First-principles data

According to optB86b-vdW, CrOCl (Pmmn) has a volume per atom of 15.7 Å³ per atom. According to optB88-vdW, wolframite-type WMnO4 has a volume per atom of 11.4 Å³ per atom. Measurements on WMnO4 (P2/c) find a volume of 11.53 Å³/atom (diffraction). At the optB88-vdW level, OsNaO3 (Pnma) shows a volume per atom of 11.0 Å³ per atom. At the r²SCAN level, AlHfAu2 (Fm-3m) shows a volume per atom of 17.7 Å³ per atom. At the r²SCAN+D4 level, FeLa4Sb2S10 (Pbcm) shows a volume per atom of 22.5 Å³ per atom. In experiments on it, the volume is 22.43 Å³/atom (293 K, diffraction). According to rVV10, GdNi (Cmcm) has a volume per atom of 20.8 Å³ per atom. As measured, GdNi (Cmcm) has a volume of 20.66 Å³/atom (diffraction). At the AM05 level, Pb2Pd (I4/mcm) shows a volume per atom of 22.9 Å³ per atom. Measurements on it find a volume of 22.95 Å³/atom (diffraction). According to LAK, hexagonal La2O3 (P-3m1) has a volume per atom of 17.0 Å³ per atom. When La2O3 (Ia-3) is measured, the volume is 18.62 Å³/atom (diffraction). At the PBEsol level, tetragonal TbPO4 shows a volume per atom of 12.0 Å³ per atom. As measured, it has a volume of 12.18 Å³/atom (diffraction). At the LAK level, wolframite InTaO4 (P2/c) shows a volume per atom of 12.3 Å³ per atom. Measurements on it find a volume of 11.98 Å³/atom (diffraction). According to PET-OMATPES (a learned potential that was trained on r²SCAN), at its own relaxed structure and not DFT's, ceria (CeO2) (Fm-3m) has a volume per atom of 13.4 Å³ per atom. Experimentally, it has a volume of 13.18 Å³/atom (298 K, diffraction). At the OFR2 level, epsilon-FeSi (P2_13) shows a volume per atom of 10.7 Å³ per atom. According to r²SCAN+D4, TaTlS3 (Pnma) has a volume per atom of 23.3 Å³ per atom. Experiment gives it a volume of 22.97 Å³/atom (diffraction). At the r²SCAN+D3 level, Ga3Ce3Ge2O10S3 (P-62c) shows a volume per atom of 15.5 Å³ per atom. According to RPBE, hexagonal ReB2 has a volume per atom of 9.3 Å³ per atom. As measured, it has a volume of 9.08 Å³/atom (diffraction). At the PBEsol, at 300 K with vibrations, on the crystal relaxed again in that level, CdSiP2 (I-42d) shows a volume per atom of 21.1 Å³ per atom.